DFT results

monoclinic Ga2Se5 (C2/c) | HSE06+D3 | computed bandgap: 2.16 eV
orthorhombic GaO6Y3 (Cmc21) | HSE06 | computed bandgap: 5.45 eV; vs measured: band gap 5.49 eV (powder, UV-visible absorption)
cubic Fe7Si (Fm-3m) | r2SCAN | computed bandgap: 0.00 eV
brannerite-type MgV2O6 (C2/m) | HSE06 | computed bandgap: 4.16 eV
tetragonal BeCa2O7Si2 (P-421m) | HSE06 | computed bandgap: 6.89 eV
Ga3Gd3O12Sc2 garnet | HSE06 | computed bandgap: 5.36 eV; vs measured: band gap 6.4 eV (garnet, 298 K)
triclinic LiNb2O5 (P1) | HSE06 | computed bandgap: 1.52 eV
MgZn3Te4 (I-42m) | an optimally tuned hybrid with spin-orbit coupling | computed bandgap: 2.60 eV; vs measured: MgZn3Te4 (alloy, F-43m): band gap 2.4 eV (UV-vis-NIR transmittance)
trigonal O6Sc2Te (P321) | an optimally tuned hybrid with spin-orbit coupling | computed bandgap: 5.78 eV
hexagonal B3Os7 (P63mc) | r2SCAN | computed bandgap: 0.00 eV
tetragonal Ag3Ga3Se8Si (P-4) | HSE06 | computed bandgap: 2.04 eV
skutterudite Ge3Ir2S3 | DD-r²SCANH with spin-orbit coupling | computed bandgap: 1.54 eV
α-B3O6Sm | HSE06 (remark: 4f levels left out) | computed bandgap: 7.45 eV
Ga2SbAs (I-42d), start: r²SCAN | GW (G₀W₀@r²SCAN) | computed bandgap: 1.19 eV; vs measured: GaAs0.5Sb0.5 (alloy, F-43m): band gap 0.81 eV
CdZn4Te5 (P3m1) | HSE06 | computed bandgap: 1.86 eV
rhombohedral C4Hf5N (R-3m) | r2SCAN | computed bandgap: 0.00 eV
orthorhombic MnO3Y | r2SCAN | computed bandgap: 0.95 eV; vs measured: MnO3Y (P63cm): optical gap 1.35 eV (powder, absorption edge)
orthorhombic As2BaGa2O7 (Pnma) | HSE06 | computed bandgap: 4.65 eV
tetragonal CdGeK2S4 (I-42m) | r²SCAN+rVV10 | computed bandgap: 2.99 eV
orthorhombic LiAsF6·H2O (Imma) | r²SCAN+rVV10 | computed bandgap: 5.63 eV
orthorhombic Mg2N3V (Cmc21) | DD-RSH-CAM | computed bandgap: 3.75 eV
orthorhombic B3GeO7Rb (Pna21) | HSE06 | computed bandgap: 6.70 eV
defect chalcopyrite HgGa2Se4 (I-4) | r²SCANh | computed bandgap: 1.94 eV; vs measured: band gap 1.95 eV
rhombohedral IrO6Y3 (R-3) | r2SCAN | computed bandgap: 2.46 eV
trigonal Ba3O9Ta2Zn (P-3m1) | HSE06 | computed bandgap: 5.00 eV
triclinic C3H8ON2F (P1) | HSE06+D3 | computed bandgap: 6.80 eV
rhombohedral SSb2Se2 (R-3m), treated as non-magnetic | HSE06+D3 | computed bandgap: 0.11 eV; vs measured: SSb2Se2 (alloy, Pnma): band gap 1.25 eV (nanostructure, optical absorption)
rhombohedral SbSe3Y4 (R-3m) | r2SCAN | computed bandgap: 0.00 eV
orthorhombic CuNSr (Pnma) | HSE06 | computed bandgap: 1.14 eV
rhombohedral Be3Te4Zn (R3m) | r2SCAN | computed bandgap: 2.14 eV
trigonal CuS2Sc (P3m1) | HSE06 | computed bandgap: 1.89 eV; vs measured: band gap 2.05 eV (powder, diffuse reflection spectroscopy)
tetragonal CoSn2 (I4/mcm) | r²SCAN+rVV10 | computed bandgap: 0.00 eV